Computed values

formula  symmetry  system  experimental value  method  remark  result
NiFeB2  I-4m2  -3.6% biaxial strain parallel to (001)  -  r2SCAN  -  N(E) within ~0.2 eV of E_F 0.425 states/eV per atom; spin polarisation of the electronic states near the Fermi level 4.67 %; maximum local spin moment 1.662 μ_B
Sn8SiC  Imm2  -  -  PBE  -  N(E) within ~0.2 eV of E_F 0.231 states/eV per atom
Co2ThGe2  P4/nmm  ferromagnetically ordered  -  LDA  -  N(E) within ~0.2 eV of E_F 0.915 states/eV per atom
β-elemental tin  I41/amd  +1% biaxial strain parallel to (001)  -  PBEsol  -  N(E) within ~0.2 eV of E_F 0.477 states/eV per atom; mean carrier speed at the Fermi energy 12.80 10⁵ m/s; E(ε) − E(0) 1.934 meV per atom; average in-plane stress (tensile positive) 1.114 GPa
ZrZnP  P-62m  -1.2% uniaxial strain along [0001]  -  PBE  -  N(E) within ~0.2 eV of E_F 0.598 states/eV per atom; E(ε) − E(0) 0.838 meV per atom; applied uniaxial stress (σ > 0 for tension) -1.390 GPa
Hf4CN3  Pm-3m  under 7.5 GPa pressure  -  r2SCAN  -  N(E) within ~0.2 eV of E_F 0.245 states/eV per atom; polycrystalline shear modulus in the Voigt-Reuss-Hill approximation 200.6 GPa; Hill Young's modulus E_H 493.6 GPa; single-crystal elastic constant C11 661.8 GPa; single-crystal elastic constant C12 127.3 GPa; single-crystal elastic constant C44 165.3 GPa
NiCo2Ir  Pmmm  -  -  PBE  not the ground state  N(E) within ~0.2 eV of E_F 1.560 states/eV per atom; mean carrier speed at the Fermi energy 2.365 10⁵ m/s; spin polarisation of the electronic states near the Fermi level -27.11 %; maximum local spin moment 1.550 μ_B
beta-manganese(IV) oxide  -  -  ordered moment 2.34 μB (rutile, for Mn, neutron scattering)  revPBE  -  N(E) within ~0.2 eV of E_F 0.166 states/eV per atom; maximum local spin moment 2.480 μ_B
Na6CTe  R-3m  -  -  AM05  -  N(E) within ~0.2 eV of E_F 0.361 states/eV per atom
RuRhNiAl3  P4mm  -  -  PBE  -  N(E) within ~0.2 eV of E_F 0.281 states/eV per atom; polarization-averaged intraband plasma energy 4.299 eV; Drude ħω_p (ab-plane component) 4.524 eV; ω_p ∥ c 3.808 eV; ρ_0λ averaged over transport directions 16.73 10⁻¹⁶ Ω m²; in-plane ρ_0 × λ (⊥ c) 14.23 10⁻¹⁶ Ω m²
ZrHfN2  P4/mmm  -  -  r2SCAN+rVV10  -  N(E) within ~0.2 eV of E_F 0.303 states/eV per atom; mean carrier speed at the Fermi energy 10.30 10⁵ m/s
GeSiP2  Cm  -  -  SCAN  -  N(E) within ~0.2 eV of E_F 0.183 states/eV per atom; mean carrier speed at the Fermi energy 13.52 10⁵ m/s